Benchmark for beta-Ni(OH)2

### Néel temperature
| source | value | notes |
|---|---|---|
| r2SCAN+U+rVV10 | 17 K | calculated |
| r2SCAN+U+rVV10 fit to orders, Monte Carlo | 17 K | calculated |
| experiment | 25.75 K | CdI2 type, bulk, adiabatic calorimetry |

### Bulk modulus
| source | value | notes |
|---|---|---|
| rev-vdW-DF2 | 65.39 GPa | calculated |
| LDA+U | 87.03 GPa | calculated |
| rVV10 | 67.21 GPa | calculated |
| r2SCAN+rVV10 | 74.38 GPa | calculated |
| r2SCAN+U+rVV10 | 73 GPa | calculated |
| vdW-DF-C09 | 86.82 GPa | calculated |
| experiment | 88 GPa | - |

### Lattice constant c
| source | value | notes |
|---|---|---|
| rVV10 | 4.483 Å | calculated |
| r2SCAN+rVV10 | 4.429 Å | calculated |
| rev-vdW-DF2 | 4.445 Å | calculated |
| experiment | 4.595 Å | - |
| experiment | 4.593 Å | deuterated, Ni(OD)2, neutron powder diffraction |

### Volume
| source | value | notes |
|---|---|---|
| r2SCAN+rVV10 | 7.436 Å³/atom | calculated |
| LDA+U | 7.05 Å³/atom | calculated |
| DFT-LDA | 6.811 Å³/atom | calculated |
| r2SCAN+U+rVV10 | 7.56 Å³/atom | calculated |
| GGA-PBE | 8.19 Å³/atom | calculated |
| HSE | 7.98 Å³/atom | calculated |
| rev-vdW-DF2 | 7.605 Å³/atom | calculated |
| rVV10 | 7.843 Å³/atom | calculated |
| vdW-DF-C09 | 7.194 Å³/atom | calculated |
| r²SCAN | 7.68 Å³/atom | calculated |
| experiment | 7.80 Å³/atom | 293 K, diffraction |

### Highest zone-center phonon (calculated without LO-TO splitting)
| source | value | notes |
|---|---|---|
| rev-vdW-DF2 | 3596 cm⁻¹ | calculated |
| r2SCAN+U+rVV10 | 3766 cm⁻¹ | calculated |
| r2SCAN+rVV10 | 3752 cm⁻¹ | calculated |
| DFT-LDA | 3473 cm⁻¹ | calculated |
| LDA+U | 3516 cm⁻¹ | calculated |
| vdW-DF-C09 | 3457 cm⁻¹ | calculated |
| experiment | 3634 cm⁻¹ | powder, FTIR spectroscopy |

### Density
| source | value | notes |
|---|---|---|
| GGA-PBE | 3.76 g/cm³ | calculated |
| rVV10 | 3.926 g/cm³ | calculated |
| r2SCAN+rVV10 | 4.11 g/cm³ | calculated |
| r²SCAN | 4.01 g/cm³ | calculated |
| r2SCAN+U+rVV10 | 4.07 g/cm³ | calculated |
| HSE | 3.86 g/cm³ | calculated |
| rev-vdW-DF2 | 4.049 g/cm³ | calculated |
| experiment | 3.946 g/cm³ | β |
| experiment | 3.95 g/cm³ | theophrastite, calculated from X-ray cell |
| experiment | 3850 kg/m³, or 3.85 g/cm³ | β |
| experiment | 3.94 g/cm³ | X-ray |